r2SCAN+D3(BJ)-ATM predicts that BaSrZrTaO6 (P4/nmm) has an average volume per atom of 13.9 Å3/atom.

PET-OMAD-S (machine-learned potential) gives Ga5Al3Bi8 (Amm2) a lowest zone-centre optic mode frequency (negative when imaginary) of 26.92 cm^-1.

HSE06 predicts that CdHg3MgTe5 (cadmium mercury magnesium telluride) (R3m) (at 6 GPa) has a lattice parameter a of 4.465 Å, a lattice parameter c of 54.25 Å, a density of 7.322 g cm⁻³, an average nearest-neighbor distance ⟨d_NN⟩ of 2.721 Å, a shortest bond length from Hg to its first coordination sphere of 2.734 Å and a longest Hg bond length in the first coordination shell of 2.744 Å.

r2SCAN predicts that the W-Ag-Ni compound WAg2Ni2 (C2/m) (-3% biaxial strain in the (001) plane) (remark: doubtful) has a b-axis lattice constant of 3.219 Å and a longest W bond length in the first coordination shell of 3.219 Å.

PBEsol predicts that Ag4C4N4Te3S (Pm) (+4.5% biaxial strain in the (001) plane) (remark: doubtful) has an extinction coefficient κ (λ = 589 nm) of 0.154.

optB88-vdW gives PdO2F5 (P1) (at 0.5 GPa) a N(E) within ~0.2 eV of E_F of 0.681 states/eV per atom.

r2SCAN+D3(BJ) predicts that AgNCO (Cmcm) has a calculated min. direct gap of 2.514 eV.

GLLB-SC predicts that Na2SrSe2 (sodium strontium selenide) (P-3m1) (-1% biaxial strain in the (11-20) plane) has a direction-averaged hole mass m_h (harmonic mean) of 0.893 m_0.

r2SCAN predicts that Fe11Si5 (iron silicide) (Pm-3m) has a bulk elastic modulus of 80 GPa.

r2SCAN gives PbMgSSe (R3m) (R3m order with 25% unlike pairs) an average volume per atom of 23.4 Å3/atom.

PET-OMat-S (machine-learned potential) predicts that BaNa4Y4 (I4/mmm) (remark: without LO-TO splitting) has a highest phonon wavenumber at q = 0 (without LO–TO splitting) of 146 cm^-1.

MN15-L gives the Mg-Nb-Ni compound MgNbNi2 (Fm-3m) a N(E) within ~0.2 eV of E_F of 0.964 states/eV per atom and an avg. Fermi velocity v_F of 2.811 10⁵ m/s.

r2SCAN+D3(BJ) predicts that C2H2N6O4 (P21/c) (at 3 GPa) has a lowest zone-centre optic mode frequency (negative when imaginary) of 49.68 cm^-1.

r2SCAN gives Zr2Mo3WO16 (P1) (+0.5% biaxial strain in the (001) plane) a strain energy E_s of 0.282 meV atom⁻¹ and an average in-plane normal stress (+ tensile, − compressive) of 0.991 GPa.

GAM predicts that Ni8Li3ZnGe4 (nickel lithium zinc germanide) (I4/mmm) (remark: doubtful: it relaxed to a cell whose proportions differ from the given one's by over 8%) has a formation enthalpy of -0.24 eV per atom.

PBEsol+D3(BJ) predicts that Li7Ag2 (P-31m) (remark: doubtful: it includes the strain energy of another functional's geometry) has a formation enthalpy of -0.07 eV per atom.

PBEsol predicts that Ag2CdGeO3Se (Cm) has a formation enthalpy of -0.72 eV per atom.

MS-B86bl predicts that C11b Cr2Al (+1% uniaxial strain along [100]) has a calculated E_g of 0.00 eV.

As measured, GaS (P63/mmc) at ambient pressure has a volume of 21.57 Å³/atom (diffraction). r2SCAN+D3(BJ) gives beta-GaS (P63/mmc) (at 4 GPa) an average volume per atom of 19.6 Å3/atom.

HSE06 gives the V-Ir compound VIr (P4/mmm) (on the lattice of VCu) a C13 of 314.5 GPa, a C33 of 456.4 GPa, a C44 of 115.7 GPa, a ν_VRH of 0.405, a speed of sound (longitudinal, polycrystalline) of 5.876 km/s and a shear sound speed (polycrystalline) of 2.352 km/s.

TM gives the Zr-Ti-Al-V compound Zr4Ti3Al5V4 (I4mm) a N(E) within ~0.4 eV of E_F of 1.029 states/eV per atom.

r2SCAN gives Zn5SeTe4 (I-4) an average electron effective mass of 0.11 m_0.

r2SCAN+D3(BJ) predicts that C2N2O6S2 (C2/c) (at 6 GPa) has an average electron effective mass of 2.74 m_0.

r2SCAN gives the Ni-Cu compound NiCu6 (C2/m) (-0.75% uniaxial strain along [010]) an average volume per atom of 11.2 Å3/atom.

PET-MAD-S 1.6 (machine-learned potential) predicts that the Nb-Ir-Pt compound Nb4Ir3Pt (P2/m) has a Voigt–Reuss–Hill shear modulus of 92.27 GPa, a polycrystalline Young's modulus (Hill) of 244.9 GPa, a ν_VRH of 0.327, a speed of sound (longitudinal, polycrystalline) of 4.928 km/s, a shear sound speed (polycrystalline) of 2.497 km/s and a Debye temperature (elastic) of 330.5 K.

PET-OMat-S (machine-learned potential) gives the Cs-Au-Bi compound Cs2AuBi (Cmcm) (+3% biaxial strain in the (001) plane) an average volume per atom of 47.9 Å3/atom.

GFN1-xTB (tight binding) gives the Ag-Al compound Ag7Al (Pmmm) (remark: doubtful: it relaxed to a cell whose proportions differ from the given one's by over 8%) an average volume per atom of 18.5 Å3/atom.

PET-OMat-S (machine-learned potential) gives SmMnGe (P4/nmm) (remark: without LO-TO splitting) a highest phonon wavenumber at q = 0 (without LO–TO splitting) of 233 cm^-1.

HSE06 gives the Nb-Mn-Pt compound Nb5MnPt4 (P4/mmm) a calculated E_g of 0.00 eV.

optB88-vdW predicts that Pb2H4O2SSe (Pc) (remark: doubtful: it includes the strain energy of another functional's geometry) has a formation enthalpy of -0.33 eV per atom.

r2SCAN gives Ba4TiSn2RuO12 (R-3m) a direction-averaged hole mass m_h (harmonic mean) of 3.294 m_0 and a largest on-site spin moment of 1.473 μB.

PBEsol predicts that Ag2O (silver oxide) (Pnma) has a N(E) within ~0.4 eV of E_F of 0.243 states/eV per atom.